First-principles data

crystal & symmetry & case & experimental value & functional & remark & result \\
\hline
MnHfF$_{6}$ & Fm$\bar{3}$m, no. 225 & - & - & DD-r2SCANH & - & highest spin magnetic moment among all atomic sites 4.549 Bohr magnetons \\
MgVI$_{4}$ & R$\bar{3}$m, no. 166 & +3.6% axial strain along [11$\bar{2}$0] at fixed cross-section & - & r2SCAN+D3(BJ) & - & highest spin magnetic moment among all atomic sites 2.831 Bohr magnetons; strain-induced change in total energy 7.028 meV/atom; uniaxial stress σ (positive in tension) 1.808 GPa \\
Cs2MoOBr5 & I4mm & +3% biaxial strain in the (001) plane, other dimensions held & - & AM05 & - & highest spin magnetic moment among all atomic sites 0.837 Bohr magnetons; strain-induced change in total energy 3.412 meV/atom; half-trace of the in-plane stress tensor (compression negative) 0.482 GPa \\
PrGaSe$_{2}$ & Pm, no. 6 & - & - & PBEsol+SOC & - & highest spin magnetic moment among all atomic sites 1.889 Bohr magnetons; maximum absolute m$_{orb}$ over all atomic sites 1.677 Bohr magnetons \\
CoCu$_{2}$In$_{2}$ & P3m1, no. 156 & under 4 GPa pressure & - & LDA & doubtful & highest spin magnetic moment among all atomic sites 0.000 Bohr magnetons \\
CaFeBiHfO$_{6}$ & R3, no. 146 & - & - & PBEsol+SOC & not the ground state & highest spin magnetic moment among all atomic sites 3.929 Bohr magnetons; maximum absolute m$_{orb}$ over all atomic sites 0.023 Bohr magnetons \\
Ba$_{2}$GdTaO$_{6}$ & Fm$\bar{3}$m, no. 225 & keeping the Ba$_{2}$ScTaO$_{6}$ lattice & - & r²SCAN & - & highest spin magnetic moment among all atomic sites 6.853 Bohr magnetons \\
NiZrF$_{6}$ & R$\bar{3}$, no. 148 & - & - & PBEsol+SOC & - & highest spin magnetic moment among all atomic sites 1.710 Bohr magnetons; maximum absolute m$_{orb}$ over all atomic sites 0.167 Bohr magnetons \\
Mn3HgTe4 & P1 & -1.5% uniaxial strain along [010] & - & HSE12s & - & highest spin magnetic moment among all atomic sites 4.715 Bohr magnetons; strain-induced change in total energy 1.129 meV/atom; uniaxial stress σ (positive in tension) -0.706 GPa \\
GdPdSb & F$\bar{4}$3m, no. 216 & - & - & vdW-DF-cx+U & - & highest spin magnetic moment among all atomic sites 6.896 Bohr magnetons \\
CaRuO$_{4}$ & I4$_{1}$/a, no. 88 & biaxial ε$_{∥}$ = +1%, (001) plane & - & r²SCAN & - & highest spin magnetic moment among all atomic sites 0.905 Bohr magnetons; strain-induced change in total energy 1.380 meV/atom; half-trace of the in-plane stress tensor (compression negative) 1.685 GPa \\
Ni2SiO4 & Fd-3m & +1.5% biaxial strain in the (111) plane & unstrained Ni2SiO4 (Pnma): ordered moment = 2.08 μB (for Ni, 2 K, neutron powder diffraction) & HSE06 & - & highest spin magnetic moment among all atomic sites 1.745 Bohr magnetons; strain-induced change in total energy 5.051 meV/atom; half-trace of the in-plane stress tensor (compression negative) 5.714 GPa \\